{"compound": "fluorite-type cobalt disilicide", "space_group": "#225", "method": "DFT (PBE)", "remark": "without LO-TO splitting", "highest phonon wavenumber at q = 0 (without LO–TO splitting) [cm^-1]": 332}
{"compound": "K2PdC2", "space_group": "P-3m1", "method": "DFT (PBE)", "remark": "without LO-TO splitting", "highest phonon wavenumber at q = 0 (without LO–TO splitting) [cm^-1]": 1836, "experimental value": "highest zone-centre phonon = 1850 cm⁻¹ (powder, Raman)"}
{"compound": "SnWO5", "space_group": "I4mm", "method": "DFT (PBE)", "remark": "without LO-TO splitting", "highest phonon wavenumber at q = 0 (without LO–TO splitting) [cm^-1]": 990}
{"compound": "niobium monocarbide", "space_group": "#194", "system": "lattice fixed to that of NbN", "method": "DFT (PBE)", "remark": "without LO-TO splitting", "highest phonon wavenumber at q = 0 (without LO–TO splitting) [cm^-1]": 722}
{"compound": "MoSSe", "system": "freestanding sheet", "method": "DFT (PBE)", "remark": "without LO-TO splitting", "highest phonon wavenumber at q = 0 (without LO–TO splitting) [cm^-1]": 426}
{"compound": "TiTaRu2", "space_group": "P4/mmm", "method": "MACE-MPA-0 (machine-learned potential)", "remark": "without LO-TO splitting", "highest phonon wavenumber at q = 0 (without LO–TO splitting) [cm^-1]": 269}
{"compound": "K3Cl2Br", "space_group": "#187", "method": "DFT (PBE)", "remark": "without LO-TO splitting", "highest phonon wavenumber at q = 0 (without LO–TO splitting) [cm^-1]": 181}
{"compound": "CaCNAs", "space_group": "#160", "method": "DFT (PBEsol)", "remark": "without LO-TO splitting", "highest phonon wavenumber at q = 0 (without LO–TO splitting) [cm^-1]": 1790}
{"compound": "gallium antimonide", "system": "+1.5% (110) biaxial strain", "method": "r2SCAN+SOC", "remark": "without LO-TO splitting", "highest phonon wavenumber at q = 0 (without LO–TO splitting) [cm^-1]": 218, "experimental value": "GaSb (F-43m): highest zone-centre phonon = 226 cm⁻¹ (by Raman scattering, on a bulk sample)"}
{"compound": "AuMnSn", "space_group": "#216", "method": "r2SCAN meta-GGA", "remark": "without LO-TO splitting", "highest phonon wavenumber at q = 0 (without LO–TO splitting) [cm^-1]": 157}
{"compound": "Mg2STe", "space_group": "#156", "method": "DFT (PBEsol)", "remark": "without LO-TO splitting", "highest phonon wavenumber at q = 0 (without LO–TO splitting) [cm^-1]": 344}
{"compound": "SiGe", "space_group": "#166", "system": "+1% (0001) biaxial strain", "method": "GFN1-xTB (tight binding)", "remark": "without LO-TO splitting", "highest phonon wavenumber at q = 0 (without LO–TO splitting) [cm^-1]": 418, "experimental value": "Si0.5Ge0.5 (diamond-type random alloy, Fd-3m): highest zone-centre phonon = 490 cm⁻¹ (film, 300 K, Raman scattering)"}
{"compound": "Co4NiSi10", "space_group": "#87", "method": "PET-OMat-S (machine-learned potential)", "remark": "without LO-TO splitting", "highest phonon wavenumber at q = 0 (without LO–TO splitting) [cm^-1]": 386}
{"compound": "TaNbN2", "space_group": "Imm2", "method": "PET-MAD-S 1.6+D3(BJ) (machine-learned potential)", "remark": "without LO-TO splitting", "highest phonon wavenumber at q = 0 (without LO–TO splitting) [cm^-1]": 646}
{"compound": "SnSi3", "space_group": "#156", "system": "uniaxially strained by +3.6% along [1-100], zero transverse strain", "method": "DFT-LDA", "remark": "without LO-TO splitting", "highest phonon wavenumber at q = 0 (without LO–TO splitting) [cm^-1]": 457}
{"compound": "copper(II) oxide", "space_group": "#131", "system": "-1% axial strain in the [110] direction", "method": "AM05", "remark": "without LO-TO splitting", "highest phonon wavenumber at q = 0 (without LO–TO splitting) [cm^-1]": 547, "experimental value": "unstrained CuO (monoclinic (tenorite), C2/c): highest zone-centre phonon = 625 cm⁻¹ (powder, 300 K, Raman spectroscopy)"}
{"compound": "strontium digallide", "space_group": "#191", "system": "+0.8% axial strain in the [1-100] direction", "method": "PET-OMAD-S (machine-learned potential)", "remark": "without LO-TO splitting", "highest phonon wavenumber at q = 0 (without LO–TO splitting) [cm^-1]": 221}
{"compound": "CuPt-ordered InGaSb2", "space_group": "#160", "system": "-0.75% (0001) biaxial strain", "method": "DFT (PBEsol)", "remark": "without LO-TO splitting", "highest phonon wavenumber at q = 0 (without LO–TO splitting) [cm^-1]": 207}
{"compound": "Cs2HF", "space_group": "#166", "method": "DFT-LDA", "remark": "doubtful; without LO-TO splitting", "highest phonon wavenumber at q = 0 (without LO–TO splitting) [cm^-1]": 637}
{"compound": "LiGa3", "space_group": "Pm-3m", "system": "on the lattice of LiAl3", "method": "PBEsol+D3(BJ)", "remark": "without LO-TO splitting", "highest phonon wavenumber at q = 0 (without LO–TO splitting) [cm^-1]": 341}
{"compound": "LiGaAsCl", "space_group": "#24", "system": "-2% (010) biaxial strain", "method": "PET-MAD-S 1.6+D3(BJ) (machine-learned potential)", "remark": "without LO-TO splitting", "highest phonon wavenumber at q = 0 (without LO–TO splitting) [cm^-1]": 356}
{"compound": "hafnium diselenide", "system": "freestanding sheet", "method": "r2SCAN meta-GGA", "remark": "without LO-TO splitting", "highest phonon wavenumber at q = 0 (without LO–TO splitting) [cm^-1]": 230}
{"compound": "TaNbV2O10", "space_group": "#6", "method": "SevenNet-0 (machine-learned potential)", "remark": "without LO-TO splitting", "highest phonon wavenumber at q = 0 (without LO–TO splitting) [cm^-1]": 909}
{"compound": "Ta3VSe16I2", "space_group": "#22", "method": "PET-OMat-S (machine-learned potential)", "remark": "without LO-TO splitting", "highest phonon wavenumber at q = 0 (without LO–TO splitting) [cm^-1]": 313}